Computed values

a Zr2HfN3(0 1 0) slab (space group Immm) (9.1-Å-thick slab) was studied in DFT (PBE), where its DOS near EF (about ±0.2 eV) equals 0.400 states/eV per atom. Within DFT (PBEsol), a beta-Pd3Mg(1 1 1) slab (space group Pm-3m) (6.8-Å-thick slab) is found to have a DOS near EF (about ±0.2 eV) of 1.121 states/eV per atom. The (110) surface of vacancy-ordered double perovskite Cs2WCl6 (space group Fm-3m) (7.2 Å film) was studied in vdW-DF-C09, where its DOS near EF (about ±0.2 eV) equals 1.560 states/eV per atom. Within DFT (PBE), the (110) surface of MoCu2Al (space group P4/mmm) (5.9 Å film) is found to have a DOS near EF (about ±0.2 eV) of 0.694 states/eV per atom. A Co_{Ge}^0 center in Co7Ti4Ge6 (space group Im-3m) (34-atom simulation cell, with respect to the elemental phases) was studied in PET-OMat-S (machine-learned potential), where its formation energy E_f equals 1.40 eV. The (0001) surface of Mo3Sn (space group P63/mmc) (4.7 Å film) was studied in DFT (PBE), where its calculated Eg equals 0.00 eV. In3GaTeSe3 (space group Cm) was studied in PBE+D3(BJ), where its lattice constant a equals 16.88 Å, its cell length b equals 4.028 Å, its cell length c equals 6.992 Å, its density equals 5.499 g cm⁻³, its average nearest-neighbor distance equals 2.623 Å and its β angle of the conventional unit cell equals 98.47 deg. A Bi_{Sn} center in SnGe9Si2 (space group P3m1) (on 1 of 4 sublattice sites) was studied in DFT (PBEsol), where its energy of substitution equals 0.79 eV. Within DFT (PBEsol), a trigonal Te(10-11) slab (space group P3_121) (5.3-Å-thick slab) (remark: doubtful) is found to have a minimum atomic pair distance r_min of 2.600 Å. Within DFT (PBEsol), a (110)-oriented slab of SnAuNi2 (roughly 9 Å in thickness, outermost Sn sites occupied by Bi) is found to have a vacuum work function of 4.48 eV. Within RPBE, a neutral W-on-Ti antisite in TiWAl6 (space group P4/mmm) (32-atom cell) is found to have a DOS near EF (about ±0.4 eV) of 0.351 states/eV per atom. Within DFT (PBE), Fe substituting for Mo in Ti2MoSi6 (space group C222) (1 in 4) (remark: doubtful) is found to have a cell spin magnetic moment of 0.112 Bohr magnetons and a maximum site-projected spin moment of 0.101 Bohr magnetons. Ga substituting for Si (next to 1 Si and 3 Sn) in Si2GeSn (space group P3m1) (1 in 18) was studied in DFT (LDA) (remark: doubtful: it includes the strain energy of another functional's geometry), where its energy of substitution equals 0.06 eV. Within DFT (PBE), an InScN2(1 1 0) slab (space group P4/mmm) (9.2-Å-thick slab) is found to have an electron affinity χ of 3.85 eV. LiSbS2 (space group C2/c) was studied in DFT (PBEsol), where its lattice constant a equals 7.590 Å, its cell length b equals 7.597 Å and its cell length c equals 6.648 Å. As measured, it has a = 8.021, b = 7.924, c = 6.699 Å (293 K, powder X-ray diffraction, on the paper's own axes). A neutral In vacancy in InAlN2 (space group R-3m) (28-atom cell) was studied in DFT (PBEsol), where its average outward breathing displacement of the defect's nearest neighbours equals 0.116 Å and its maximum atomic displacement in the host lattice equals 0.117 Å. The (110) surface of Fe2Co2PtNi (space group P4/mmm) (4.1 Å film) was studied in DFT (PBE) (remark: doubtful), where its near-EF spin polarization equals -49.98 %. A V_{Se}^0 center in a sheet of SnHf3Se2S6 (36-atom supercell) was studied in RPBE, where its ionization energy equals 5.98 eV. Al4ZnMgO8 (space group F-43m) was studied in DFT (LDA), where its ω_max(Γ) of the simulation cell equals 772.9 cm⁻¹. Within DFT (PBE), a Sn_{In} center in InSc2N3 (space group P-3m1) (on 1 of 6 sublattice sites) is found to have a lattice constant a of 3.241 Å, a cell length c of 15.82 Å, an average distance from the impurity site to the 6 nearest atoms of 2.248 Å and a change in average atomic volume of -0.237 %. Ga12SbTe8Se3 (space group Cm) (close pair) was studied in PBE+D3(BJ) (remark: doubtful), where its pairwise interaction energy ΔE_int (positive = repulsive) equals -0.025 eV. Within MS2, I substituting for Se in zinc-blende MgSe (space group F-43m) (12.5% I) is found to have a cell spin magnetic moment of 0.980 Bohr magnetons and a maximum site-projected spin moment of 0.018 Bohr magnetons. The (101) surface of SrFe2As2 (space group I4/mmm) (7.5 Å film) was studied in WC (remark: doubtful), where its vacuum work function equals 3.25 eV. Within hybrid DFT (HSE06), a Sn4PbTe5(1 1 0) slab (space group I4/mmm) (9.7-Å-thick slab) is found to have an ionization energy of 4.50 eV.